Computed values

formula & space group & system & theory & theoretical band gap [eV] & measured \\
\hline
Y$_3$Te$_2$Se & I4/mmm, tetragonal & - & GAM & 0.00 & - \\
W3Al8 & - & (100) film, about 13 Å thick ({320} on the underlying tetragonal axes), with Ti for the outermost Al & r2SCAN meta-GGA & 0.00 & - \\
YScAlInN4 & P2/m & - & TASK & 2.36 & - \\
ordered Sc$_2$AgIn$_{0.5}$Al$_{0.5}$ & R$\bar{3}$m, rhombohedral & (10$\bar{1}$0) surface, t$_{film}$ = 7.0 Å & DFT (PBEsol) & 0.00 & - \\
Co$_4$NiAl$_5$ & P4/mmm, tetragonal & (110) surface, t$_{film}$ = 4.0 Å & HSE06 hybrid DFT & 0.00 & - \\
In$_2$HfO$_5$ & Cmcm, orthorhombic & (001) surface, t$_{film}$ = 10.7 Å & MVS & 3.09 & - \\
NaSe & P6$_3$/mmc, hexagonal & (11$\bar{2}$0) surface, t$_{film}$ = 9.3 Å & HSE06 hybrid DFT & 1.72 & - \\
PtNi$_3$ & I4/mmm, tetragonal & (100) surface, t$_{film}$ = 5.4 Å & HSE06 hybrid DFT & 0.00 & - \\
AgAuS$_2$ & C2/m, monoclinic & (010) surface, t$_{film}$ = 7.2 Å & HISS & 0.00 & - \\
alpha-UO$_3$ & P$\bar{3}$m1, trigonal & (10$\bar{1}$0) surface, t$_{film}$ = 9.8 Å & HSE06 hybrid DFT & 2.94 & UO3 (P-3m1): band gap = 2.26 eV (film, UV-vis spectroscopy) \\
Au$_3$CuIn & P2$_1$/c, monoclinic & - & HISS & 0.00 & - \\
Sc$_2$HfZn$_6$ & P6/mmm, hexagonal & - & MS-PBEl & 0.00 & - \\